MACE-MPA-0 (machine-learned potential) gives γ-TiCu a volume of 14.4 Å³/atom. In experiments on it, the volume is 14.22 Å³/atom (diffraction).
GGA-PBE predicts that γ-TaNO has a volume of 13.8 Å³/atom. Experimentally, it has a volume of 13.51 Å³/atom (diffraction).
PET-OMat-S (machine-learned potential) predicts that ordered Mg0.5Zn0.5O (P3m1) has a volume of 12.3 Å³/atom.
EAM (force field) predicts that NiCu3 (R-3m) has a volume of 11.7 Å³/atom.